Calculated properties

| Formula | Symmetry | Case | Method | Atomic volume [Å³ per atom] | experimental value |
|---|---|---|---|---|---|
| MnB2 | P6/mmm, no. 191 | +1.6% biaxial strain in the (0001) plane | PET-OMat-S (machine-learned potential) | 7.7 | unstrained MnB2 (P6/mmm): volume = 7.93 Å³/atom (diffraction) |
| SiWO5 | I4mm, no. 107 | - | PET-OMat-S (machine-learned potential) | 15.3 | - |
| body-centered cubic Pd | - | - | r2SCAN | 15.1 | Pd (Fm-3m): volume = 14.71 Å³/atom (diffraction) |
| Magnéli phase V5O9 | P-1 | +2.4% biaxial strain in the (001) plane | PBEsol | 10.1 | unstrained V5O9 (P-1): volume = 10.00 Å³/atom (diffraction) |
| Sc3AlN4 | C2/m, no. 12 | - | PET-OMat-S (machine-learned potential) | 10.8 | - |
| La3Si7 | Cmmm, no. 65 | - | PET-MAD-S 1.6 (machine-learned potential) | 22.0 | - |
| Ti7C3N4 | I4mm, no. 107 | at 4.5 GPa | PET-MAD-S 1.6 (machine-learned potential) | 9.7 | - |
| Cd4TeS3 | P-43m | - | PBEsol | 27.0 | - |
| TiRu2Al | P4/mmm, no. 123 | - | PBE | 14.2 | - |
| 12R-PbI2 | - | - | rVV10 | 42.8 | volume = 41.84 Å³/atom (diffraction) |
| MoTaW2N4 | P2/m, no. 10 | at 2.5 GPa | SevenNet-l3i5 (machine-learned potential) | 10.4 | - |
| hcp Au | P63/mmc | - | PET-OMat-S (machine-learned potential) | 18.0 | volume = 17.77 Å³/atom (diffraction) |